First-principles data

formula, space group, system, theory, remark, result, experiment
Fe6GeSi, "P4/mmm, No. 123", "+2% (001) biaxial strain, out-of-plane dimension fixed", DFT-PBE, -, electronic DOS in a window of about ±0.2 eV centered on the Fermi energy 0.775 states/eV per atom; near-EF spin polarization -47.69 %; maximum atom-resolved spin moment 2.252 Bohr magnetons; total energy per atom referenced to zero strain 10.92 meV/atom; average in-plane stress (σxx + σyy)/2 (tensile > 0) 7.175 GPa, -
NbZrCN, "R3m, No. 160", -, WC, -, electronic DOS in a window of about ±0.2 eV centered on the Fermi energy 0.345 states/eV per atom; average Fermi velocity 6.465 10⁵ m/s, -
Pt2Pd2GeSi3, Pm, -, DFT-PBE, -, electronic DOS in a window of about ±0.2 eV centered on the Fermi energy 0.251 states/eV per atom, -
Pd2BaSb2, "P4/mmm, No. 123", -, DFT (r2SCAN), -, electronic DOS in a window of about ±0.2 eV centered on the Fermi energy 0.367 states/eV per atom, -
NbSe2, -, "isolated sheet, biaxially strained in plane by +1%", DFT-PBEsol, -, electronic DOS in a window of about ±0.2 eV centered on the Fermi energy 0.922 states/eV per atom, -
PtVSe4, "P-3m1, No. 164", -, DFT-PBEsol, -, electronic DOS in a window of about ±0.2 eV centered on the Fermi energy 0.443 states/eV per atom; near-EF spin polarization 75.27 %; maximum atom-resolved spin moment 1.345 Bohr magnetons, -
AlCu2Ag, "R-3m, No. 166", at p = 8 GPa, DFT-PBEsol, -, electronic DOS in a window of about ±0.2 eV centered on the Fermi energy 0.267 states/eV per atom, -
Co3NiSiPb, "P3m1, No. 156", uniaxial [0001] strain of -1.5%, r²SCAN+rVV10, -, electronic DOS in a window of about ±0.2 eV centered on the Fermi energy 0.692 states/eV per atom; near-EF spin polarization -54.80 %; maximum atom-resolved spin moment 1.360 Bohr magnetons, -
V2Hf2Si3Ge, "Pm, No. 6", lattice parameters set to Ti2V2Si3Ge values, DFT (r2SCAN), -, electronic DOS in a window of about ±0.2 eV centered on the Fermi energy 0.473 states/eV per atom, -
In, "I41/amd, No. 141", -, DFT-PBE, -, electronic DOS in a window of about ±0.2 eV centered on the Fermi energy 0.569 states/eV per atom; average Fermi velocity 12.40 10⁵ m/s, -
Ru2CaPAs, "I4mm, No. 107", -, DFT-PBEsol, -, electronic DOS in a window of about ±0.2 eV centered on the Fermi energy 0.294 states/eV per atom, -
Pb4PtRh, "I422, No. 97", under +2.25% shear between [001] and [110], DFT-PBE, -, electronic DOS in a window of about ±0.2 eV centered on the Fermi energy 0.570 states/eV per atom; total energy per atom referenced to zero strain 0.586 meV/atom; tangential stress 0.376 GPa, -
CeLaSb2Te2, P4mm, -1% uniaxial strain along [100], DFT-PBEsol, doubtful, electronic DOS in a window of about ±0.2 eV centered on the Fermi energy 1.036 states/eV per atom; near-EF spin polarization 71.87 %, -
Na2MgCd, P63/mmc, -, DFT (LDA), -, electronic DOS in a window of about ±0.2 eV centered on the Fermi energy 0.503 states/eV per atom; polycrystalline shear modulus in the Voigt-Reuss-Hill approximation 6.56 GPa; modulus of elasticity (Hill average) 17.90 GPa; elastic stiffness constant C11 36.31 GPa; elastic stiffness constant C12 24.18 GPa; elastic stiffness constant C13 13.89 GPa, -
rock-salt ZrN, -, uniaxial [111] strain of +3%, rSCAN, -, electronic DOS in a window of about ±0.2 eV centered on the Fermi energy 0.316 states/eV per atom; average Fermi velocity 10.29 10⁵ m/s, -
Zr2V2GeSi, P4mm, -, DFT-PBE, -, electronic DOS in a window of about ±0.2 eV centered on the Fermi energy 0.477 states/eV per atom, -
Fe5Sc, "P6/mmm, No. 191", at p = 2 GPa, DFT-PBEsol, -, electronic DOS in a window of about ±0.2 eV centered on the Fermi energy 0.935 states/eV per atom; near-EF spin polarization 5.92 %; maximum atom-resolved spin moment 1.927 Bohr magnetons, -
SnZnTi4N2, "P-6m2, No. 187", biaxially strained by +1% in the (0001) plane, MS2, -, electronic DOS in a window of about ±0.2 eV centered on the Fermi energy 0.532 states/eV per atom, -
CrCsCl3, "P63/mmc, No. 194", -, DFT (r2SCAN), -, electronic DOS in a window of about ±0.2 eV centered on the Fermi energy 0.516 states/eV per atom; near-EF spin polarization 100 %; maximum atom-resolved spin moment 3.533 Bohr magnetons, "CrCsCl3 (phase not stated): ordered moment 3.2 μB (for Cr, neutron diffraction)"
Pt3PdGe4, "Pm, No. 6", lattice parameters set to Ni3PdGe4 values, DFT-PBE, -, electronic DOS in a window of about ±0.2 eV centered on the Fermi energy 0.239 states/eV per atom, -
β-AlLi, "Fd-3m, No. 227", -, DFT (r2SCAN), -, electronic DOS in a window of about ±0.2 eV centered on the Fermi energy 0.121 states/eV per atom; melting point 974.6 K, melting point 973 K
Zr2Rh4AlSb, R-3m, +2% biaxial strain in the (0001) plane, DFT-PBEsol, -, electronic DOS in a window of about ±0.2 eV centered on the Fermi energy 0.496 states/eV per atom; total energy per atom referenced to zero strain 10.54 meV/atom; average in-plane stress (σxx + σyy)/2 (tensile > 0) 5.066 GPa, -
PdIrMn2, "P4/mmm, No. 123", lattice parameters set to Mn2CoPd values, DFT-PBE, -, electronic DOS in a window of about ±0.2 eV centered on the Fermi energy 0.918 states/eV per atom; average Fermi velocity 3.001 10⁵ m/s; near-EF spin polarization 25.86 %; maximum atom-resolved spin moment 3.576 Bohr magnetons, -
Hf2ZrTaSi4, Pmm2, -, DFT-PBEsol, -, electronic DOS in a window of about ±0.2 eV centered on the Fermi energy 0.447 states/eV per atom, -
MoZrCN, "P3m1, No. 156", -, DFT (LDA), -, electronic DOS in a window of about ±0.2 eV centered on the Fermi energy 0.687 states/eV per atom; average Fermi velocity 3.272 10⁵ m/s, -
CoPt2NiSi4, Pm, -1% biaxial strain in the (010) plane, DFT (r2SCAN), "doubtful: the average over energy may be far from the value at the Fermi level itself, and can even change the other way", electronic DOS in a window of about ±0.2 eV centered on the Fermi energy 0.278 states/eV per atom, -
PtBaSb, "P-6m2, No. 187", -, DFT-PBE, -, electronic DOS in a window of about ±0.2 eV centered on the Fermi energy 0.680 states/eV per atom, -
InAu4Ag, "P-6m2, No. 187", -, BLYP, -, electronic DOS in a window of about ±0.2 eV centered on the Fermi energy 0.324 states/eV per atom, -
Ag2LiSb, "Fm-3m, No. 225", -, PBE+D3, -, electronic DOS in a window of about ±0.2 eV centered on the Fermi energy 0.116 states/eV per atom, -
VO2, P42/mnm, on the lattice of SnO2, WC, -, electronic DOS in a window of about ±0.2 eV centered on the Fermi energy 1.067 states/eV per atom; near-EF spin polarization 100 %; maximum atom-resolved spin moment 1.058 Bohr magnetons, -
SiC, "P3m1, No. 156", -, r²SCAN+rVV10, -, electronic DOS in a window of about ±0.2 eV centered on the Fermi energy 0.241 states/eV per atom, -
Ta3Sn, Pm-3n, -, vdW-DF-C09, -, electronic DOS in a window of about ±0.2 eV centered on the Fermi energy 1.143 states/eV per atom, -